* tetragonal Pt$_{9}$Pd$_{2}$Au (P4/mmm, no. 123), neutral palladium-on-platinum antisite (Pd$_{\mathrm{Pt}}$) (site 1 of 4), 24-atom cell, from the pure elements: HSE (remark: doubtful: it includes the strain energy of another functional's geometry) E$_{f}$ -0.25 eV
* Co2NiAg (P4/mmm): r²SCAN density of electronic states g(E) within roughly 0.4 eV on either side of the Fermi level 0.934 states/eV per atom, spin polarization near the Fermi level -69.84 %, maximum local spin moment 2.045 Bohr magnetons
* Cs2KRbIn4O4 (P1): SOGGA energy relative to the composition-weighted average of CsRbIn$_{2}$O$_{2}$ and CsKIn$_{2}$O$_{2}$ in their Cm forms 0.542 meV per atom
* cubic NbMnRuIr (F$\bar{4}$3m, no. 216), (110) facet, 6.5 Å film: r²SCAN work function φ 4.67 eV
* rhombohedral V$_{3}$C$_{2}$ (R$\bar{3}$c, no. 167): PET-OMat-S (machine-learned potential) (remark: without LO-TO splitting) highest Γ-point phonon frequency 703 cm⁻¹
* orthorhombic ordered Al$_{2}$Te$_{0.5}$S$_{2.5}$ (Imm2, no. 44): PET-OMat-S (machine-learned potential) modulus of rigidity (Hill average) 19.96 GPa, E$_{VRH}$ 48.76 GPa, maximum phonon frequency at Γ (simulation cell) 503.8 cm⁻¹, energy relative to the composition-weighted average of Al$_{2}$S$_{3}$ and Al$_{2}$Te$_{3}$ in their I41md forms -12.82 meV per atom, Poisson's ratio ν$_{H}$ in the Hill approximation 0.222, longitudinal sound velocity v$_{l}$ (polycrystalline) 4.645 km/s
* orthorhombic Ti$_{5}$In$_{3}$ (Cmmm, no. 65), gallium-on-indium substitution (Ga$_{\mathrm{In}}$) (next to 4 In and 8 Ti), 1 in 12: r²SCAN cell parameter a 8.355 Å, unit-cell edge length b 8.480 Å, length of lattice vector c 4.148 Å, average of the 12 shortest interatomic distances from the doping site 2.951 Å, per-atom volume change ΔV/V$_{0}$ -1.139 %
* cubic Au$_{3}$Cu (Pm$\bar{3}$m, no. 221), chromium-on-gold substitution (Cr$_{\mathrm{Au}}$), 1 in 24: HSE ΔE$_{sub}$ -0.25 eV
* 1T-SnS$_{2}$, neutral sulfur-on-tin antisite (S$_{\mathrm{Sn}}$), 27-atom cell, S-rich: SevenNet-0+D3(BJ) (machine-learned potential) E$_{f}$ 1.47 eV
* monoclinic Nb$_{10}$Mo (C2/m, no. 12), neutral oxygen interstitial (O$_{\mathrm{i}}$), 33-atom cell: GGA-PBEsol density of electronic states g(E) within roughly 0.4 eV on either side of the Fermi level 1.073 states/eV per atom
* cubic ScVF$_{6}$ (Fm$\bar{3}$m, no. 225), neutral vanadium-on-scandium antisite, 32-atom cell: LDA+U density of electronic states g(E) within roughly 0.4 eV on either side of the Fermi level 0.388 states/eV per atom, spin polarization near the Fermi level 100 %, net spin magnetisation per cell 10 Bohr magnetons, maximum local spin moment 2.151 Bohr magnetons
* monoclinic ordered Zr$_{0.25}$Ti$_{0.75}$Se$_{3}$ (Cm, no. 8): rev-vdW-DF2 computed VBM–CBM gap 0.00 eV
* monoclinic ordered Ga$_{0.4}$Al$_{0.6}$P (Cm, no. 8): PBEsol+D3(BJ) (remark: doubtful: it includes the strain energy of another functional's geometry) E$_{form}$ -0.44 eV atom⁻¹
* AgSnInSe3 (Cmcm), (010) surface, 13.4 Å film: HSE electron affinity (EA) 3.58 eV
* monoclinic Cs$_{2}$BaI$_{4}$ (C2/m, no. 12), (100) facet, 13.4 Å film: HSE12 computed VBM–CBM gap 4.98 eV
* RhCoNiAl3 (P3m1), In substituting for Al (next to 6 Al, 3 Co, 2 Ni and 3 Rh), 11.1% In: GGA-PBEsol cell parameter a 4.139 Å, length of lattice vector c 5.072 Å, average of the 14 shortest interatomic distances from the doping site 2.749 Å, per-atom volume change ΔV/V$_{0}$ 3.260 %
* T-YNbO$_{4}$, tellurium-on-niobium substitution (Te$_{\mathrm{Nb}}$), 1 in 10: r²SCAN ΔE$_{sub}$ 7.92 eV
* tetragonal ScTa$_{2}$Ga$_{4}$ (I4/mmm, no. 139), (101) facet, 8.4 Å film: GGA-PBEsol density of electronic states g(E) within roughly 0.2 eV on either side of the Fermi level 0.710 states/eV per atom
* Pd3AuSn (C2/c), (001) surface, 9.2 Å film: GGA-PBEsol computed VBM–CBM gap 0.00 eV
* tetragonal Y$_{5}$SnS$_{4}$ (I4/m, no. 87), carbon-on-sulfur substitution (C$_{\mathrm{S}}$), 1 in 12: HSE (remark: doubtful) ΔE$_{sub}$ 2.93 eV
* triclinic SnSi$_{8}$C (P1, no. 1): r²SCAN cell parameter a 3.744 Å, unit-cell edge length b 5.348 Å, length of lattice vector c 10.06 Å
* tetragonal In$_{2}$AlPSb$_{2}$ (I$\bar{4}$m2, no. 119), (100) facet, 4.4 Å film: GGA-PBEsol surface energy per unit area 0.47 J m-2
* hexagonal Ta$_{3}$ZnC$_{2}$ (P6$_{3}$/mmc, no. 194), zirconium-on-tantalum substitution (Zr$_{\mathrm{Ta}}$) (6-fold site), 1 in 24: HSE (remark: doubtful: it includes the strain energy of another functional's geometry) ΔE$_{sub}$ -0.47 eV
* tetragonal VAu$_{8}$ (I4/mmm, no. 139): GGA-PBEsol (remark: not the ground state) density of electronic states g(E) within roughly 0.2 eV on either side of the Fermi level 0.777 states/eV per atom, spin polarization near the Fermi level 41.50 %, modulus of rigidity (Hill average) 21.20 GPa, E$_{VRH}$ 61.06 GPa, single-crystal elastic constant C11 193.2 GPa, single-crystal elastic constant C12 147.5 GPa
* K2ScInO4 (P2/m), S substituting for O (next to 2 In and 1 Sc), 1 in 16: r²SCAN computed largest gap near E$_{F}$ 3.374 eV, computed electronic gap between occupied and empty levels 3.374 eV
* tetragonal SrIrNiSb$_{2}$ (P4/nmm, no. 129), (100) facet, 13.6 Å film: BLYP density of electronic states g(E) within roughly 0.2 eV on either side of the Fermi level 0.653 states/eV per atom
* tetragonal SrMgGaGe$_{2}$ (I$\bar{4}$m2, no. 119), neutral magnesium vacancy (V$_{\mathrm{Mg}}$), 25-atom cell: r²SCAN density of electronic states g(E) within roughly 0.4 eV on either side of the Fermi level 0.348 states/eV per atom
* cubic CaPt$_{4}$Ag (F$\bar{4}$3m, no. 216), cadmium-on-silver substitution (Cd$_{\mathrm{Ag}}$), 1 in 8: r²SCAN (remark: doubtful) density of electronic states g(E) within roughly 0.4 eV on either side of the Fermi level 0.502 states/eV per atom
* Ag$_{2}$AlF$_{5}$, (010) thin film, about 14 Å thick (on the ordered crystal's own axes), with Cl for the outermost F: HSEsol computed minimum direct band gap 2.604 eV
* CoPO4 (Pnma): BEEF-vdW (remark: not the ground state) maximum local spin moment 2.951 Bohr magnetons [experimental value: ordered moment 3.1 μB (for Co, neutron powder diffraction)]
* wolframite-type ScTaO4 (P2/c), As substituting for O (next to 2 Sc and 1 Ta), 1 in 16: r²SCAN (remark: doubtful) computed largest gap near E$_{F}$ 1.199 eV
* orthorhombic NaAgO (Cmme, no. 67), cobalt-on-silver substitution (Co$_{\mathrm{Ag}}$), 1 in 8: HSE (remark: doubtful: it includes the strain energy of another functional's geometry) ΔE$_{sub}$ -1.18 eV